Computed values

orthorhombic germanium disulphide (Fdd2, No. 43) by LAK → ΔEf -0.41 eV/atom [measured: GeS2 (P21/c): formation enthalpy -125 kJ/mol (at 298 K, by fluorine bomb calorimetry)]
LaNiO2 (P4/mmm) by r2SCAN+U → ΔEf -2.44 eV/atom
B2 ZrRu (Pm-3m) by r2SCAN+rVV10 → ΔEf -0.71 eV/atom [measured: formation enthalpy -150 kJ/mol (calorimetry)]
Cs2ZnGe3S8 (P21/c, No. 14) by PBE+D3 (remark: it relaxed far from the starting structure) → ΔEf -0.76 eV/atom
epsilon-Cu3Sn (Cmcm, No. 63) by BEEF-vdW → ΔEf 0.01 eV/atom [measured: Cu3Sn (orthorhombic Cu3Ti type, Pmmn): formation enthalpy -32.8 kJ/mol]
Ag2MoI4O14 (C2/c) by optB88-vdW → ΔEf -0.73 eV/atom
KV2O4(IO3)3 (Ima2, No. 46) by revPBE+D3 → ΔEf -1.10 eV/atom
pyrochlore neodymium zirconium oxide by rev-vdW-DF2 → ΔEf -3.63 eV/atom [measured: formation enthalpy -967.24 kcal/mol (298 K)]